Calculated properties

## Ir1 Ru3 Si3 Zr2 [#38]
hybrid DFT (HSE06) results
calculated bandgap energy: 0.0 eV

## Sb2 Se1 Y3 [#164]
PET-OMat-S (machine-learned potential) results
mean atomic volume: 28 Å³ per atom

## As1 La1 Sc1 Te1 [#160]
HISS results
DOS within ~0.2 eV of E<sub>F</sub>: 0.567 states/eV per atom
avg. Fermi velocity v<sub>F</sub>: 3.508 10⁵ m/s

## Co1 F6 Tl1 [#148]
r2SCAN+rVV10 results
net spin moment: 0.5 μB/atom

## Bi2 Ge1 Te4 [#166]
r2SCAN+rVV10 results
mean atomic volume: 32 Å³ per atom
experimental value: volume = 29.61 Å³/atom (diffraction)

## Ag1 B1 Co1 [#129]
DFT (PBEsol) results
ΔE<sub>f</sub>: 0.0 eV per atom

## Cl1 S2 Sb1 Sr1 [#12]
evGW0@r2SCAN results
calculated minimum direct band gap: 2.833 eV

## scheelite-type SrWO<sub>4</sub>, ε_[110] = +0.8%, uniaxial
DFT-LDA results
calculated minimum direct band gap: 4.402 eV

## InAlN2 [P-4m2], at 1.5 GPa
DFT (PBEsol) results
mean atomic volume: 13 Å³ per atom

## Ca1 O1 [#194], +1.5% biaxial strain parallel to (0001), zero out-of-plane strain
r2SCAN+D4 results
calculated bandgap energy: 3.6 eV
experimental value: unstrained Ca1 O1 (Fm-3m): band gap = 6.9 eV (direct, from optical data)

## Pd1 Pt3 [#65], same cell size and shape as Pt<sub>3</sub>Cu
PBEsol+DMFT results
maximum dynamically screened moment of a d shell in the paramagnetic state: 0.095 Bohr magnetons
largest instantaneous d-electron local moment: 0.754 Bohr magnetons
quasiparticle mass enhancement: 1.042

## Pt1 Ta1 [#63], (010)-plane biaxial strain: -3%
DFT (r2SCAN) results
DOS within ~0.2 eV of E<sub>F</sub>: 0.878 states/eV per atom
avg. Fermi velocity v<sub>F</sub>: 4.114 10⁵ m/s
mean in-plane normal stress in the tension-positive convention: -11.97 GPa

## Ba2Ag3P [Pmm2]
DFT (r2SCAN) results
theoretical density: 6.179 g/cc
avg. NN distance r<sub>NN</sub>: 2.890 Å
length of lattice vector a: 4.530 Å
cell length b: 4.536 Å
c: 8.229 Å
average distance from the Ag site to the atoms in its nearest-neighbour shell: 2.685 Å

## orthorhombic WB, ε_[010] = +1.2%, uniaxial
HISS results
wavenumber of the lowest-lying optical phonon at the Brillouin zone centre (negative if imaginary): 158.9 cm-1

## Ba1 Cu2 In1 Sn1 [#119]
PET-MAD-S 1.6 (machine-learned potential) results
mean atomic volume: 24 Å³ per atom

## ordered HgGeP1.5Sb0.5 [C2]
HISS+SOC results
mean atomic volume: 24 Å³ per atom

## Al1 In2 P2 Sb1 [#8]
DFT (r2SCAN) results
wavenumber of the lowest-lying optical phonon at the Brillouin zone centre (negative if imaginary): 54.66 cm-1
orientation-averaged phonon thermal conductivity at 300 K: 16.41 W m⁻¹ K⁻¹
average κ<sub>L</sub> at 300 K (isotopically pure): 16.52 W m⁻¹ K⁻¹

## Pt2Si [I4/mmm], +2% uniaxial strain along [001], other dimensions held
DFT (r2SCAN) results
remark: without LO-TO splitting
highest Γ-point phonon frequency: 317 cm-1

## AgTaF6 [P42/mcm]
DFT (PBEsol) results
remark: without LO-TO splitting
highest Γ-point phonon frequency: 676 cm-1

## As1 In7 N2 P4 [#160]
PET-MAD-S 1.6 (machine-learned potential) results
mean atomic volume: 23 Å³ per atom

## C1 N2 Ta3 [#189]
WC results
remark: doubtful: it includes the strain energy of another functional's geometry
ΔE<sub>f</sub>: -1.0 eV per atom

## C3 Nb4 V2 [#164]
hybrid DFT (HSE06) results
remark: doubtful
DOS within ~0.2 eV of E<sub>F</sub>: 0.268 states/eV per atom

## Br2 Cl4 Rb2 Se1 [#139]
DFT (r2SCAN) results
length of lattice vector a: 7.294 Å
c: 10.21 Å
theoretical density: 3.371 g/cc
avg. NN distance r<sub>NN</sub>: 2.726 Å
average Br nearest-neighbor distance: 2.581 Å

## Ga1 Nb1 O4 [#12]
DFT (r2SCAN) results
mean atomic volume: 12 Å³ per atom
experimental value: Ga1 Nb1 O4 (C2): volume = 12.59 Å³/atom (diffraction)